{"formula": "PHCl8", "sg": "Cm", "xc": "r2SCAN+D4", "V/N [A^3/atom]": 27.4}
{"formula": "TlW2O6", "sg": "Ima2", "case": "no spin", "xc": "r2SCAN", "ΔE_f [eV per atom]": -2.07}
{"formula": "spinel Tm2CdS4", "xc": "G0W0@r2SCAN", "remark": "4f levels left out", "minimum direct G0W0 band gap (r2SCAN starting point) [eV]": 2.79, "minimum direct gap minus fundamental gap from G0W0 on top of r2SCAN [eV]": 0.00, "expt.": "band gap 2.4 eV (spinel)"}
{"formula": "FeTi3N3", "sg": "P4/mmm", "xc": "r2SCAN", "remark": "the magnetic order is undecided", "maximum on-site magnetic moment [Bohr magnetons]": 1.67, "μ_0M_s [T]": 0.18, "magnitude of the spin polarisation P at the Fermi energy [%]": 18, "E(lowest non-FM order) − E(FM) [meV per magnetic atom]": 3}
{"formula": "Sr2ZrSiO6", "sg": "Fm-3m", "xc": "HSE06", "calculated lowest direct bandgap [eV]": 5.43}
{"formula": "WIrB4", "sg": "Pmma", "xc": "r2SCAN", "V/N [A^3/atom]": 9.3}
{"formula": "Pb3Pa2O8", "sg": "I4/mmm", "xc": "r2SCAN", "V/N [A^3/atom]": 16.2}
{"formula": "CdCo4VO8", "sg": "Cm", "xc": "r2SCAN+U", "ΔE_f [eV per atom]": -1.48}
{"formula": "Sr8Fe2As2Se7", "sg": "C2/m", "xc": "r2SCAN+rVV10", "maximum on-site magnetic moment [Bohr magnetons]": 3.13, "μ_0M_s [T]": 0.00, "magnitude of the spin polarisation P at the Fermi energy [%]": 0.0, "E(lowest non-FM order) − E(FM) [meV per magnetic atom]": -180}
{"formula": "Li2CoO3", "sg": "C2/m", "xc": "r2SCAN+U", "volumetric mass density [g/cc]": 3.92}
{"formula": "CoAlO2(OH)2", "sg": "Pmc2_1", "xc": "HSE06", "calculated lowest direct bandgap [eV]": 3.57}
{"formula": "PH2F3", "sg": "P1", "case": "element: P", "xc": "r2SCAN", "mean screening shift of the P 2p3/2 core level [eV]": 3.39}
{"formula": "MnSiN2", "sg": "P4_12_12", "case": "element: Mn", "xc": "r2SCAN+U+V", "average linear-response Hubbard U (r2SCAN) [eV]": 5.84, "mean linear-response V (metal–ligand, r2SCAN) [eV]": 0.60}
{"formula": "FeCrO4", "sg": "Cmmm", "xc": "r2SCAN+U", "bulk modulus B [GPa]": 209}
{"formula": "Rh6Si2B", "sg": "P-62m", "xc": "r2SCAN", "volumetric mass density [g/cc]": 10.15, "signed distance to the hull of all other phases (positive above) [meV per atom]": 104, "cohesion energy [eV per atom]": 5.85, "total DOS at the Fermi energy [per eV per atom]": 0.82}
{"formula": "rhombohedral KNbO3", "sg": "R3m", "xc": "PBE", "V/N [A^3/atom]": 13.4, "expt.": "KNbO3 (P4mm): volume 12.98 Å³/atom (diffraction)"}
{"formula": "CaTiF6", "sg": "Fm-3m", "xc": "r2SCAN0", "V/N [A^3/atom]": 17.2, "expt.": "CaTiF6 (R-3m): volume 16.99 Å³/atom (diffraction)"}
{"formula": "Ge2S3Br2", "sg": "P-3", "xc": "r2SCAN+D4", "volumetric mass density [g/cc]": 3.23, "signed distance to the hull of all other phases (positive above) [meV per atom]": 0, "expt.": "Ge2S3Br2 (triclinic, P-1): density 3.36 g/cm³ (calculated from X-ray cell)"}
{"formula": "Ra2TiMoO6", "sg": "I4/mmm", "xc": "r2SCAN+U", "V/N [A^3/atom]": 13.7}
{"formula": "LuCu3S3", "sg": "R-3", "xc": "PBE", "volumetric mass density [g/cc]": 6.33, "signed distance to the hull of all other phases (positive above) [meV per atom]": 12, "cohesion energy [eV per atom]": 4.24, "expt.": "LuCu3S3 (trigonal, P-3): density 6.44 g/cm³ (direct density measurement)"}
{"formula": "KH2PO2", "sg": "C2/c", "xc": "HSE06", "calculated lowest direct bandgap [eV]": 6.73}
{"formula": "YNi4Si", "sg": "Cmmm", "xc": "r2SCAN", "shear modulus G [GPa]": 78.7, "Young modulus [GPa]": 205}
{"formula": "YZrGe", "sg": "I4/mmm", "xc": "r2SCAN", "ΔE_f [eV per atom]": -0.79}
{"formula": "KTaF6", "sg": "Fm-3m", "case": "temperature: 300", "xc": "self-consistent phonons (a learned potential corrected by PBEsol, on DFT's structure as the potential relaxed it when warm)", "SCPH phonon stabilisation temperature with an interatomic potential corrected to PBEsol [K]": 0.0}
{"formula": "NiAsP", "sg": "P213", "xc": "r2SCAN", "V/N [A^3/atom]": 14.6}
{"formula": "NaMnF4", "sg": "C2/c", "xc": "r2SCAN+U+rVV10", "V/N [A^3/atom]": 11.9, "expt.": "NaMnF4 (P21/c): volume 12.81 Å³/atom (diffraction)"}
{"formula": "KAu2SbP2", "sg": "C2/c", "xc": "r2SCAN+rVV10", "shear modulus G [GPa]": 17.9, "Young modulus [GPa]": 48.3}
{"formula": "Rh2VGe", "sg": "Fm-3m", "xc": "r2SCAN", "net magnetization [Bohr magnetons per atom]": 0.75}
{"formula": "Cs2SrSn4", "sg": "P2_1/m", "case": "temperature: 300, doping: 20", "xc": "r2SCAN with spin-orbit coupling", "electron conductivity effective mass m*_c (n = 10²⁰ cm⁻³, T = 300 K) [m₀]": 0.88, "doping-optimized n-type power factor at 300 K for a 10 fs scattering time [μW/(cm K²)]": 18.0, "maximum n-type power factor along the best axis at 300 K (τ = 10 fs) [μW/(cm K²)]": 37.7, "hole conductivity effective mass m*_c (p = 10²⁰ cm⁻³, T = 300 K) [m₀]": 0.55, "maximum p-type power factor at 300 K (τ = 10 fs) [μW/(cm K²)]": 11.7, "p-type PF_max (best axis, 300 K, τ = 10 fs) [μW/(cm K²)]": 29.2}
{"formula": "CuZrF6", "sg": "I4/m", "xc": "r2SCAN+rVV10", "volumetric mass density [g/cc]": 3.61, "signed distance to the hull of all other phases (positive above) [meV per atom]": 77, "cohesion energy [eV per atom]": 5.10}
{"formula": "CrV2Cl6", "sg": "Pc", "xc": "r2SCAN+U+rVV10", "net magnetization [Bohr magnetons per atom]": 0.00}
{"formula": "W2OsBe3", "sg": "P63/mmc", "xc": "PBE", "ΔE_f [eV per atom]": -0.17}